First-principles data

DFT-r2SCAN predicts that the (101) facet of C3 Ta2 Zr2 (C2/m, monoclinic) has a work function Φ of 3.66 eV. r2SCAN, from the Fermi surface predicts that Ag5 Al1 Zn4 (P4/mmm, tetragonal) has a mean plasma energy ħω_p of 8.18 eV. DFT-r2SCAN gives MgHgTe2 (I-42d) a ΔH_f of -0.62 eV/atom. DFT-r2SCAN gives Cu5 Sn2 (Cmcm, orthorhombic) a hyperbolic window width ΔE of 0.00 eV, a C* (CIE L*C*h) of 6, a CIELAB lightness of 85.5, a redness (a*) of 5, a CIE b* of 3 and a smallest principal value of ħω_p of 6.83 eV. DFT-r2SCAN predicts that Mg8 N6 Zn1 (P6_3/mcm, hexagonal) has a ΔH_f of -0.79 eV/atom. derived from AMSET without the carriers' screening of phonons (r2SCAN's bands fitted to HSE06's, with spin-orbit coupling), and from the phonons' Boltzmann equation (r2SCAN) gives Li2MgGeO4 (lithium magnesium germanate) (Pmn2_1, orthorhombic) a ZT_max (p-type, T = 900 K, κ_ph scaled from 300 K) of 0.0196. isotropic Eliashberg theory in r2SCAN gives Ga9 K1 Ni2 (P-62m, hexagonal) (spin-orbit: if heavy) a T_c from the isotropic Eliashberg equations using r2SCAN with any SOC correction applied of 1.1 K. r2SCAN+U gives pyr-iron(III) fluoride a mass per unit volume of 2.69 g/cm3 and an energy relative to competing phases of 31 meV/atom. Experiment gives FeF3 (D0_12, R-3c) a density of 3.52 g/cm³. DFT-r2SCAN predicts that Mn3SiC (Cmcm) has a mass per unit volume of 6.24 g/cm3, an energy relative to competing phases of -1 meV/atom, a cohesive energy of 4.63 eV/atom and a total DOS at the Fermi energy of 0.35 per eV per atom. DFT-r2SCAN predicts that Be1 Cu2 Ge1 S4 (I-4, tetragonal) has a ΔH_f of -0.62 eV/atom. DFT-r2SCAN predicts that the (111) facet of O1 Y3 Zr1 (Pm-3m, cubic) has a work function Φ of 3.56 eV. DFT-r2SCAN predicts that Ni2TaGa (Fm-3m) has a ΔH_f of -0.37 eV/atom. AMSET without the carriers' screening of phonons (r2SCAN's bands fitted to HSE06's, with spin-orbit coupling) predicts that ordered InSe0.75S0.25 (Cm, monoclinic) (temperature: 300, bands: hse06, carriers: electrons, doping: 19) has a Seebeck coefficient calculated with AMSET at 300 K and an electron concentration of 10¹⁹ cm⁻³ of -97 μV K⁻¹, a (S²σ)_max (n-type, T = 300 K, AMSET) of 3.7 μW/(cm K²), an n-type PF_max at 300 K (AMSET, best axis) of 4.1 μW/(cm K²), a ratio of the maximum n-type power factor along the best axis to the worst-axis power factor at the same carrier concentration (AMSET, 300 K) of 1.2 and a ZT at optimal n-type doping (T = 300 K, assumed κ_L) of 0.10. derived from AMSET without the carriers' screening of phonons (r2SCAN's bands fitted to HSE06's, with spin-orbit coupling), and from the phonons' Boltzmann equation (r2SCAN) gives Fe1 Si1 W1 (F-43m, cubic) an n-type zT_max at 600 K with κ_lat extrapolated from 300 K of 0.146. r2SCAN+rVV10 predicts that Sr4Al6O13 (I-43m) has a net magnetic moment μ of 0.00 μ_B/atom. DFT-HSE06 predicts that Al1 Cd1 Sb1 Te1 (Pmm2, orthorhombic) has a theoretical band gap of 0.96 eV. DFT-r2SCAN gives the (023) facet of Ga1 N2 Zr4 (Cmcm, orthorhombic) a surface energy σ of 1.92 J m-2. HSE06+D3 gives Be4 Cd1 Te5 (I-4m2, tetragonal) a theoretical band gap of 2.33 eV. Boltzmann equation in r2SCAN, with As's mass set to 31 predicts that As1 Ge1 P1 Zn1 (Cc, monoclinic) (temperature: 300, mass of: As, mass: 31.0) has an orientation-averaged phonon thermal conductivity at 300 K from the Boltzmann transport equation using r²SCAN and a modified mass for one element of 34.18 W/mK, a lattice thermal conductivity along the most conductive direction at 300 K (BTE, r2SCAN, atomic mass of one element changed) of 35.53 W/mK, a κ_lat along the lowest-conductivity axis (T = 300 K, BTE, r²SCAN, mass of one atomic species changed) of 33.09 W/mK, a ratio of maximum to minimum directional lattice thermal conductivity at 300 K from the Boltzmann transport equation with r2SCAN and an altered atomic mass for one element of 1.07, an isotopically pure average lattice thermal conductivity at 300 K (r2SCAN, BTE, one element's mass changed) of 37.20 W/mK and a r²SCAN BTE mode-averaged phonon linewidth normalized by frequency at 300 K with mass substitution on one element of 0.67 %. r2SCAN+U, from the elastic constants predicts that mcbirneyite (copper(II) orthovanadate) has a v_L (polycrystal) of 5.25 km s⁻¹, a transverse elastic wave velocity v_t of the polycrystalline material of 2.77 km s⁻¹ and a θ_D from the elastic constants C_ij of 387 K. r2SCAN+rVV10 predicts that CsNdMnS3 (Cmcm) (remark: without scattering by spins) has a lattice thermal conductivity along the a axis at 300 K from the Boltzmann transport equation with r2SCAN of 2.66 W/mK, a b-axis lattice thermal conductivity at 300 K from the Boltzmann transport equation with r2SCAN of 0.79 W/mK, a κ_ph ∥ c (300 K, BTE, r2SCAN) of 1.75 W/mK, a Tr(κ_L)/3 of the isotopically pure material at 300 K (BTE, r2SCAN functional) of 1.75 W/mK and a lattice thermal conductivity along the most conductive direction at 300 K (BTE, r2SCAN) of 2.66 W/mK. DFT-r2SCAN predicts that LaMg6In6 (Immm) has a r2SCAN resistivity of a square wire of width 8 nm at 300 K, including any spin-orbit correction of 37.7 μΩ cm, a r2SCAN Drude scattering time τ of electrons at 300 K, including any SOC correction of 10.2 fs, a phonon-limited resistivity at 77 K from the Ziman formula (r2SCAN, including any spin-orbit correction) of 5.14 μΩ cm, a ħω_p (r2SCAN, incl. any SOC correction) of 4.45 eV, a phonon-limited TCR at 300 K (r2SCAN, including any SOC correction) of 0.345 % per K and a r2SCAN electrical resistivity anisotropy ratio (max/min, including any SOC correction) of 1.42. DFT-HSE06 predicts that In1 Mg2 N1 (P6_3/mmc, hexagonal) has a HSE06 BTE mean free path Λ_50 at 50% thermal conductivity accumulation at 300 K of 11.9 nm, a 4-phonon scattering normalised by total scattering for heat-transporting modes at 300 K (phonon Boltzmann equation, HSE06 hybrid DFT) of 11.1 % and an increase in lattice thermal conductivity on isotopic purification at 300 K (HSE06) of 5.0 %. DFT-r2SCAN predicts that Bi4 Ca1 Ti3 (Fmmm, orthorhombic) has a hyperbolic window width ΔE of 0.03 eV, a C* (CIE L*C*h) of 5, a CIELAB lightness of 76, a redness (a*) of 4, a CIE b* of 4 and a smallest principal value of ħω_p of 0.58 eV. DFT-r2SCAN gives La2 Mn2 O3 Se2 (I4/mmm, tetragonal) a ΔH_f of -2.54 eV/atom. DFT-r2SCAN gives Ni7Al (Fm-3m) a volume of 10.8 Å³/atom. r2SCAN+U gives delafossite cuprous ferrite (remark: without scattering by spins) a lattice thermal conductivity along the a axis at 300 K from the Boltzmann transport equation with r2SCAN+U of 17.15 W/mK, a κ_lat,b (300 K, BTE, r²SCAN+U) of 17.15 W/mK, a c-axis lattice thermal conductivity at 300 K from the Boltzmann transport equation with r2SCAN+U of 32.88 W/mK, a lattice thermal conductivity along the most conductive direction at 300 K (BTE, r2SCAN+U) of 32.88 W/mK and an average κ_L at 300 K without isotope scattering (r2SCAN+U, phonon BTE) of 22.75 W/mK. Measurements on CuFeO2 (R-3m) find a thermal conductivity of 6 W/(m K) (304 K). r2SCAN+U predicts that lepidocrocite (iron oxyhydroxide) (Cmcm, orthorhombic) has a max. atomic moment of 3.96 Bohr magnetons, a saturation magnetisation μ_0M_s of 0.00 T and a FM stabilisation energy against the most favourable competing order of -110 meV per magnetic atom. Experimentally, FeO2H (α (goethite), Pnma) has an ordered moment of 4 μB (for Fe). Experimentally, FeO2H (goethite, Pnma) has a saturation magnetisation of 0.0025 T (weak parasitic ferromagnetism, approximate). DFT-r2SCAN gives B3 Ba4 La1 O10 (Cm, monoclinic) a volume of 16.6 Å³/atom. r2SCAN+U gives O4 V1 W1 (Pbcn, orthorhombic) a net magnetic moment μ of 0.50 μ_B/atom. DFT-r2SCAN gives Sc4CoAl (F-43m) a mass per unit volume of 3.69 g/cm3, an energy relative to competing phases of 15 meV/atom, a cohesive energy of 4.34 eV/atom and a total DOS at the Fermi energy of 0.67 per eV per atom. DFT-r2SCAN gives Cu1 Sb2 Tb1 (P4/nmm, tetragonal) a bulk elastic modulus of 77 GPa.